Computed values

* Rh$_2$HfSc (space group Fm-3m, #225): HSE volume 16.9 Å³ per atom
* Hf2N (space group P-3m1): PET-OMat-S (machine-learned potential) volume 15.6 Å³ per atom
* AuKTe (space group F-43m, #216): r²SCAN volume 29.6 Å³ per atom [measured: AuKTe (P63/mmc): volume = 30.36 Å³/atom (diffraction)]
* Mg$_2$Ni$_3$W (space group P4/mmm, #123): MS-B86bl volume 13.5 Å³ per atom
* AgTlSe (space group Pnma), -2.4% biaxial strain in the (010) plane: HSE volume 24.5 Å³ per atom [measured: unstrained AgTlSe (Pnma): volume = 25.11 Å³/atom (diffraction)]
* Al$_2$GaN$_2$As (space group I-4m2, #119): r²SCAN volume 14.1 Å³ per atom
* Pt$_3$TiS$_3$Se$_5$ (space group Pm, #6): rev-vdW-DF2 volume 20.8 Å³ per atom
* Bi$_3$Y$_3$La$_3$Te$_2$Se (space group Cm, #8), at a pressure of 4 GPa: GGA-PBEsol volume 28.9 Å³ per atom
* Mo$_5$Lu (space group P4/mmm, #123), -1% uniaxial strain parallel to [100]: HSE volume 16.8 Å³ per atom
* HgLi$_2$SiS$_3$Se (space group Cm, #8): WC volume 21.3 Å³ per atom
* Ga$_5$IrHf (space group P4/mmm, #123): DFT-LDA volume 16.3 Å³ per atom
* Hf5TiS6 (space group P-62m), +2% biaxial strain in the (0001) plane: GGA-PBEsol volume 16.7 Å³ per atom
* RbCl$_2$F (space group P4/mmm, #123), -0.5% uniaxial strain parallel to [100]: GGA-PBEsol volume 26.5 Å³ per atom
* InZnAu$_4$Ca (space group I-4m2, #119): HISS volume 19.5 Å³ per atom
* NiGa2Se4 (space group P-42m): SCAN+rVV10 volume 23.2 Å³ per atom
* Bi3AlO (space group Pm-3m): MACE-MPA-0 (machine-learned potential) volume 26.0 Å³ per atom
* Ir2PtAl4 (space group R-3m): r²SCAN+rVV10+SOC volume 14.8 Å³ per atom
* TaMo2Si6 (space group C222): MACE-MPA-0 (machine-learned potential) volume 13.8 Å³ per atom
* antiperovskite Sc3InN (space group Pm-3m): DFT-LDA volume 16.7 Å³ per atom [measured: volume = 17.60 Å³/atom (diffraction)]
* AlBAs$_2$ (space group Pmn2$_1$, #31): HSE volume 17.9 Å³ per atom
* InHf$_2$N (space group R3m, #160): r²SCAN volume 16.8 Å³ per atom
* Na$_4$H$_3$F (space group I4/mmm, #139): SevenNet-0 (machine-learned potential) volume 13.7 Å³ per atom
* YSi (space group P2$_1$/m, #11): HSE volume 21.5 Å³ per atom
* ordered Mg$_{0.8}$Zn$_{0.2}$O (space group I4/mmm, #139), at a pressure of 9 GPa: r²SCAN volume 8.9 Å³ per atom